DFT-HSE06 run on Ti2CS (P63/mmc) finished: θ_D = 795 K; vs experiment: Debye temperature 765 K (hexagonal 211 MAX phase, ceramic, calorimetric, specific heat)
r2SCAN+rVV10 run on BaCrO4 (Pnma) finished: a = 9.066 Å, unit cell dimension b = 5.469 Å, unit-cell edge length c = 7.282 Å; vs experiment: a = 9.117, b = 5.526, c = 7.335 Å (powder X-ray diffraction at ambient conditions, on the paper's own axes)
DFT (LDA) run on ε-tellurium tetraiodide finished: computed minimum direct band gap = 1.25 eV
optB86b-vdW run on cesium arsenide (P63cm) finished: V/N = 46 Å³/atom; vs experiment: volume 46.77 Å³/atom (293 K, diffraction)
PBE0 run on monazite cerium phosphate finished: modulus of elasticity in shear (isotropic) = 54.3 GPa, Young's modulus (isotropic average) = 141 GPa, effective isotropic Poisson ratio = 0.297, elastic modulus C11 = 250 GPa, elastic modulus C12 = 74.1 GPa, elastic modulus C13 = 73.6 GPa; vs experiment: shear modulus 58 GPa (polycrystal), Young's modulus 150 GPa (polycrystal)
vdW-DF-cx run on BaLiB9O15 (R-3c) finished: a = 11.006 Å, unit-cell edge length c = 17.199 Å; vs experiment: a = 10.982, c = 17.067 Å (diffraction)
DFT-HSE06 run on hcp thallium finished: K_0 = 31 GPa; vs experiment: bulk modulus 36.4 GPa (isothermal)
RPBE run on rocksalt ytterbium telluride finished: formation energy = -1.5 eV per atom
PBE+D3 run on Ta4Ba5O15 (P-3m1) finished: high-frequency relative permittivity = 4.74
DFT (LDA) run on SnGaKSe4 (I222) finished: V/N = 28 Å³/atom
optB86b-vdW run on rocksalt manganese(II) oxide finished: computed band gap = 1.0 eV; vs experiment: band gap 3.6 eV
r2SCAN+rVV10 run on Sn4Ni3 (C2/m) finished: V/N = 18 Å³/atom; vs experiment: volume 17.86 Å³/atom (diffraction)
r2SCANh run on WNa3O4Cl (P4/nmm), on the r2SCAN structure finished: computed band gap = 6.1 eV
revPBE+D3 run on MgEu9B20O41S2 (P63/m) finished: magnetization M = 0.8 μB per atom
MS2 run on olivine-type Cd2GeO4 (Pnma) finished: computed minimum direct band gap = 1.34 eV
revPBE+D3 run on gallium antimonide finished: modulus of elasticity in shear (isotropic) = 31.3 GPa, Young's modulus (isotropic average) = 78.4 GPa, effective isotropic Poisson ratio = 0.252, elastic modulus C11 = 81.0 GPa, elastic modulus C12 = 38.5 GPa, elastic modulus C13 = 38.5 GPa; vs experiment: shear modulus 34.2 GPa (isotropic average of measured elastic constants), Young's modulus 76 GPa (sphalerite), Poisson's ratio 0.248 (isotropic average of measured elastic constants), C11 88.34 GPa (cubic), C12 40.33 GPa (298 K, ultrasonic wave velocities)